r2SCAN with the RPA's correction predicts that the neutral N vacancy in ZrY3N4 (Cmmm, no. 65) has a RPA-corrected nitrogen vacancy formation energy of 4.07 eV. r²SCAN predicts that CaBe2N2 (P-3m1) has a net magnetization of 0.00 μB per atom. r²SCAN predicts that TiScO (P4/nmm, no. 129) (no spin) has a V/N of 13.2 Å^3/atom. r²SCAN predicts that monoclinic strontium orthosilicate has a B_0 of 92 GPa. r2SCAN+rVV10 predicts that AuKSe (Cmcm, no. 63) (no spin) has a computed direct gap E_g^dir of 2.50 eV. HSE predicts that NbTlTeO6 (Ima2, no. 46) has a computed band gap E_g of 4.14 eV. r²SCAN predicts that BiNi2O4 (Fd-3m) (remark: the magnetic order is undecided) has a net magnetization of 0.44 μB per atom. HSE gives InSeO4H (P-1, no. 2) a computed direct gap E_g^dir of 5.13 eV, a computed energy gap including spin-orbit interaction of 5.12 eV, a density ρ of 4.63 g/cm^3 and an E_compound − E_competing phases of -1 meV per atom. r²SCAN predicts that the (001) face of Hf3GeO8 (I-42m, no. 121) has a semilocal EA of 2.86 eV and an E_vac − E_VBM (semilocal DFT) of 8.08 eV. the study of adsorption in the RPA (on RPBE's orbitals and structures) predicts that the (100) face of AlCuPt3 (Cmmm, no. 65) (sites: 2) has a RPA energy of atop CO relative to its most stable non-atop site of 0.06 eV. HSE gives ZnCsP (P4/nmm, no. 129) a computed direct gap E_g^dir of 0.83 eV. DD-RSH-CAM gives magnesium thiocyanate (Mg(SCN)2) (C2/c, no. 15) a computed fundamental gap at the DD-RSH-CAM level of 5.89 eV. r2SCAN+D4 predicts that SbB15Se16 (Cm, no. 8) has a net magnetization of 0.00 μB per atom. HSE gives Mg2Ge3O8 (C2/m, no. 12) a computed direct gap E_g^dir of 5.60 eV and a computed energy gap including spin-orbit interaction of 5.32 eV. r2SCAN+rVV10 gives Pt5Mg2Si3 (P4/mbm, no. 127) a V/N of 15.3 Å^3/atom. r2SCANh predicts that YHg8Zn7O16 (C2/m) has an E_form of -1.11 eV/atom. HSE predicts that Zr4Sc3NdO14 (R-3m, no. 166) (remark: 4f levels left out) has a computed band gap E_g of 3.81 eV. r²SCAN predicts that Co3Mn5 (Im-3m, no. 229) has a density ρ of 7.69 g/cm^3, an E_compound − E_competing phases of 71 meV per atom, a cohesive energy (E_coh) of 3.94 eV/atom and a density of states at the Fermi energy of 0.16 per eV per atom. band alignment in G0W0 (on r2SCAN's bands) gives the (01-120) face of ordered Cd0.8Zn0.2Te (R3m, no. 160) an IP (G0W0) of 6.22 eV and a G0W0 electron affinity of the most stable surface of 4.44 eV. G₀W₀@r2SCAN (with r2SCAN's spin-orbit coupling added) gives ordered KTe0.5S1.5 (P-3, no. 147) a computed lowest direct energy gap at the G0W0 level including spin–orbit interaction of 4.42 eV and a computed energy difference between the lowest direct and fundamental quasiparticle gaps (G₀W₀ including spin–orbit coupling) of 0.02 eV. rev-vdW-DF2 predicts that Nb3SeI3Br4 (P3m1, no. 156) has a density ρ of 5.68 g/cm^3 and an E_compound − E_competing phases of 14 meV per atom. r²SCAN predicts that the (111) face of RuNiTh2 (Fm-3m, no. 225) (no spin) (remark: perhaps lowered by a distortion) has a surface energy of 0.94 J/m2. Experimentally, Cu2Nb8O21 (C2/m) has a volume of 10.94 Å³/atom (223 K, diffraction). r²SCAN gives Cu2Nb8O21 (C2/m) a V/N of 11.0 Å^3/atom. r²SCAN predicts that BaAu3Si2 (Pnma) has an E_form of -0.38 eV/atom.